Computed values

Task: estimate the RPA@r²SCAN result for Zn2CdC3N6 (C2/m, #12).
Answer: enthalpy of formation 0.03 eV per atom

Task: estimate the LDA result for Y2Ir2In (Immm, #71) (+3% biaxial strain in the (100) plane, other dimensions held).
Answer: mean density of states in a window of roughly ±0.2 eV centred on EF 0.691 states/eV per atom, E(ε) − E(0) 31.41 meV/atom and mean in-plane stress σ∥ (positive = tensile) 7.484 GPa

Q: What does M08-SO give for InGa2Al2As5 (I-4m2, #119)?
A: The theoretical VBM–CBM gap is 2.98 eV.

Q: What does BEEF-vdW give for Ta2As (P-62m)?
A: The mean density of states in a window of roughly ±0.2 eV centred on EF is 0.494 states/eV per atom.

Q: What does r2SCAN give for L12 NiPt3 (Pm-3m) (remark: without LO-TO splitting)?
A: The top zone-centre optical mode is 201 cm^-1.

Task: estimate the PBEsol result for BaLuO6Cl (P312, #149) (remark: doubtful).
Answer: relative permittivity εr (electronic contribution, averaged over directions) 3.973 and zero-frequency electronic refractive index (directional average) 1.993

Task: estimate the HSE06 result for Rb2CuAuC4 (Pmmm, #47) (at 1 GPa) (remark: without LO-TO splitting).
Answer: top zone-centre optical mode 2094 cm^-1

Q: What does PBEsol give for Nb4Co4Ga2BiSb (I-4) (remark: doubtful)?
A: The electron effective mass is 0.29 m_0.

Task: estimate the HSEsol result for CaPtGe (Imm2, #44) (at 3 GPa).
Answer: mean atomic volume 18.7 A^3/atom
Experimentally, CaPtGe (Pnma) at ambient pressure has a volume of 19.59 Å³/atom (diffraction).

Q: What does optB86b-vdW give for Ta2CSn (R-3m, #166)?
A: The mean atomic volume is 15.8 A^3/atom.

Q: What does r2SCAN give for ZnAlGaSe3Te (P1, #1)?
A: The relative permittivity εr (electronic contribution, averaged over directions) is 6.641 and the zero-frequency electronic refractive index (directional average) is 2.577.

Task: estimate the PET-MAD-S 1.6 (machine-learned potential) result for Zn2SnTe2Se2 (P2, #3) (at 2 GPa).
Answer: mean atomic volume 27.6 A^3/atom

Task: estimate the PBE0 result for Rb2Ba2BiSb (P-4m2, #115) (on the lattice of K2Ba2BiSb) (remark: without LO-TO splitting).
Answer: top zone-centre optical mode 117 cm^-1

Task: estimate the r²SCAN+rVV10 result for W2Nb2CN3 (Amm2, #38) (on the lattice of Ta2Nb2CN3).
Answer: mean density of states in a window of roughly ±0.2 eV centred on EF 0.263 states/eV per atom

Task: estimate the r2SCAN result for AuSbO4 (C2/c).
Answer: volumetric mass density 6.422 g/cm^3, average distance from each atom to its closest neighbor 1.967 angstrom, unit cell dimension a 8.712 angstrom, lattice constant b 7.016 angstrom, cell parameter along the c axis 6.490 angstrom and angle between the a and c axes of the conventional cell 93.69 °

Q: What does r2SCAN give for Sr2FeCuO6 (R-3, #148) (on the lattice of Sr2FeAuO6)?
A: The total magnetic moment per atom is 0.50 μB/atom.

Q: What does r2SCAN give for BaZnO2 (Cmcm) (+2% biaxial strain in the (010) plane)?
A: The min. optical phonon freq. at Γ (imag. as negative) is 76.01 cm^-1, the relative permittivity εr (electronic contribution, averaged over directions) is 4.122 and the zero-frequency electronic refractive index (directional average) is 2.030.

Task: estimate the TM result for SrMgPdGe2 (I-4m2, #119).
Answer: mean density of states in a window of roughly ±0.2 eV centred on EF 0.336 states/eV per atom

Q: What does LDA give for Mg3Zn2Cu (Cmmm, #65)?
A: The mean density of states in a window of roughly ±0.2 eV centred on EF is 0.291 states/eV per atom.

Q: What does r2SCAN give for Ge3C (R3m, #160) (-1.5% uniaxial strain along [11-20]) (remark: doubtful)?
A: The electron-phonon resistivity at 300 K is 58.6 micro-ohm cm.

Q: What does PBEsol give for Hf2MoIn (P4/mmm)?
A: The bulk modulus K is 134 GPa.

Q: What does PBEsol give for AgSnGaF6 (P3) (+3% biaxial strain in the (0001) plane) (remark: without LO-TO splitting)?
A: The top zone-centre optical mode is 488 cm^-1.

Task: estimate the LDA result for Ag2Zn2AlGaTe6 (P1).
Answer: enthalpy of formation -0.31 eV per atom

Task: estimate the r2SCAN result for Cd3S2Se (Immm, #71) (at 1 GPa).
Answer: mean atomic volume 20.9 A^3/atom